| Compound | Symmetry | Case | measured | Functional | Remark | Result |
|---|---|---|---|---|---|---|
| β-iron monoboride | - | biaxially strained by +2.4% in the (001) plane | unstrained FeB (Pnma): saturation moment per atom = 0.56 μB (extrapolated to 0 K) | MS2 | - | magnetic moment 0.60 μB per atom |
| trigonal SrLa2Sn3O9 (strontium lanthanum tin oxide) | P-3m1, trigonal | at p = 5 GPa | - | GGA-PBEsol | - | relative volume variation -4.534 % |
| ilmenite-type lithium metaniobate | R-3, rhombohedral | at p = 4 GPa | LiNbO3 (R3c) at ambient pressure: smallest direct gap = 4.12 eV (optical absorption) | GGA-PBEsol | - | calculated direct gap Eg,dir 3.952 eV |
| hexagonal FeTaSe4 (iron tantalum selenide) | P-6m2, hexagonal | - | - | LDA | - | mean density of states in a window of roughly ±0.2 eV centred on EF 0.695 states/eV per atom; spin polarization ratio near the Fermi energy -14.62 %; largest single-site spin moment (m_max) 1.705 Bohr magnetons |
| monoclinic ordered CsCuCl1.5Br1.5 | Cm, monoclinic | - | - | LDA | doubtful: it includes the strain energy of another functional's geometry | ΔHf -1.30 eV atom⁻¹ |
| KNaTiO3 | C2/c | +1.5% uniaxial strain along [010] | - | GGA-PBEsol | - | calculated direct gap Eg,dir 3.676 eV |
| ZnSnO2 | P4mm | - | - | PBE+D3(BJ) | - | volume per atom 16.8 Å^3/atom |
| GeSi5 | P3m1 | on the lattice of SnSi5 | - | r²SCAN | - | nearest-neighbor distance averaged over all atoms 2.428 angstrom; average of the 4 shortest interatomic distances from the Ge site 2.456 angstrom |
| trigonal Sc5AlN6 (scandium aluminum nitride) | P31m, trigonal | - | - | PET-OMat-S (machine-learned potential) | - | C44 124.7 GPa; polycrystalline Poisson's ratio ν (Hill average) 0.302; polycrystalline longitudinal sound velocity 8.464 km s⁻¹; aggregate shear-wave velocity VS 4.511 km s⁻¹; elastic-constant Debye temperature TD 637.2 K |
| monoclinic InGa5N6 (indium gallium nitride) | Cm, monoclinic | biaxially strained by -2% in the (001) plane | - | GGA-PBE | - | directionally averaged hole effective mass (harmonic mean) 0.393 m0; ΔE vs. the undeformed cell 9.762 meV atom⁻¹; average in-plane stress (tensile positive) -6.328 GPa |
| tetragonal Ag2ZnPbS4 (silver zinc lead sulfide) | I-42m, tetragonal | biaxially strained by +2.4% in the (100) plane | - | PBE+D3(BJ) | - | ΔE vs. the undeformed cell 3.114 meV atom⁻¹; average in-plane stress (tensile positive) 0.879 GPa |
| alpha-magnesium dihydride | - | - | - | GW (G0W0 from PBE) | - | calculated direct gap Eg,dir 6.748 eV |
| hexagonal diamond elemental silicon | P6_3/mmc, hexagonal | - | Si (Fd-3m): shear modulus = 64.5 GPa, Young's modulus = 161 GPa (polycrystal) | GGA-PBEsol | - | modulus of rigidity (Hill average) 60.76 GPa; Young's modulus E in the Hill approximation 149.8 GPa; C11 185.6 GPa; C12 53.58 GPa; C13 37.84 GPa |
| Al2SeS | - | sheet, on the lattice of Ga2SeS | - | PET-MAD-S 1.6 (machine-learned potential) | - | lowest optical phonon frequency at Γ (imaginary shown as negative) 74.43 1/cm |
| monoclinic MnS4Sb2 | - | biaxially strained by -1.5% in the (001) plane | - | r²SCAN+rVV10 | - | largest single-site spin moment (m_max) 4.375 Bohr magnetons; ΔE vs. the undeformed cell 2.733 meV atom⁻¹; average in-plane stress (tensile positive) -1.264 GPa |
| tetragonal InNaO (indium sodium oxide) | P4/mmm, tetragonal | biaxially strained by +1% in the (001) plane | - | GGA-PBEsol | - | strain perpendicular to the (001) plane -0.182 % |